DFT results

crystal; symmetry; case; experiment; theory; remark; volume [Å³/atom]
ZrSn2PtSe8; P2/m, #10; under an applied pressure of 1 GPa; -; r2SCAN+D3(BJ); -; 24.6
anticotunnite Mg2Si; -; under an applied pressure of 12 GPa; Mg2Si (Fm-3m) at ambient pressure: volume 21.34 Å³/atom (diffraction); SOGGA; -; 16.6
BaSrNb4O12; P2/m, #10; +1.2% (100) biaxial strain; -; PET-OMat-S (machine-learned potential); -; 14.4
GeSi6C7; Imm2; -; -; r²SCAN; -; 10.5
Ca2CoOsO6; I4/m, #87; -; -; BEEF-vdW; -; 11.8
Cs2MgGeS4; I-42m, #121; -; -; r²SCAN; -; 29.1
Sr2Pd4ZnSi3; P-4m2; -; -; SevenNet-0 (machine-learned potential); -; 19.1
La2Ni4InSi3; P-4m2; -3% uniaxial strain along [100]; -; BEEF-vdW; -; 17.3
Pd3Ga; Pm-3m, #221; -; -; PET-MAD-S 1.6 (machine-learned potential); -; 14.6
In2CS; I-42d; -; -; LDA; -; 20.1
PtAuO2; P2/m, #10; -; -; SevenNet-0 (machine-learned potential); -; 14.6
octahydridosilsesquioxane (Si2O3H2); -; -; volume 12.80 Å³/atom (29 K, diffraction); LDA; -; 11.4
LuHfTi2N4; P2/m; -; -; r²SCAN; -; 10.9
NaYSSe; R3m, #160; -; -; SevenNet-0 (machine-learned potential); -; 24.5
Bi2SbS4; Imma, #74; uniaxial strain ε = +2% along [100]; -; PET-OMat-S (machine-learned potential); -; 27.2
Zn3Hg3Se5Te; C2/m, #12; -; -; PBEsol; -; 21.6
BaSbO3; Pm-3m; at 2 GPa; -; PBEsol; -; 14.9
Mo2TiSiC4; P3m1, #156; -; -; r²SCAN; -; 12.2
Sr4TaSbN2O6; Amm2, #38; -; -; r²SCAN; -; 14.8
Mo2Ni; I4/mcm, #140; -0.8% (001) biaxial strain; -; SOGGA; -; 13.5
NbSn2S5Se; P3m1; -0.75% uniaxial strain along [11-20]; -; r2SCAN+rVV10; -; 22.2
HgF; I4/mmm, #139; -; volume 18.25 Å³/atom (diffraction); r2SCAN+D3(BJ); -; 18.0
rock-salt InP; Fm-3m, #225; -0.5% (001) biaxial strain; unstrained InP (F-43m): volume 25.27 Å³/atom (diffraction); AM05; -; 20.6
Ca2MoO4; Cmce, #64; under an applied pressure of 8 GPa; -; PBEsol; -; 12.0
SeO2Cl2; Fdd2, #43; -; -; HSE06+D3; doubtful: it relaxed to a cell whose proportions differ from the given one's by over 8%; 24.5
CeMnFeGe2; I-4m2, #119; -; -; r²SCAN; doubtful; 17.9
BaMg2Ge2; I4/mmm; -; volume 24.71 Å³/atom (diffraction); PBEsol; -; 24.2
Fe5CoRh2; I4/mmm; -; -; r²SCAN; -; 12.6
Pb2GeCl6; R-3m, #166; -; -; rVV10; -; 29.2
powellite (CaMoO4); -; -; volume 12.98 Å³/atom (diffraction); vdW-DF2; -; 13.9
Y3Ga2PbGe; Cm, #8; -; -; HSE06; -; 23.8
ZrNbCu2Sn4; Cm, #8; under an applied pressure of 16 GPa; -; PET-OMAD-S (machine-learned potential); -; 16.8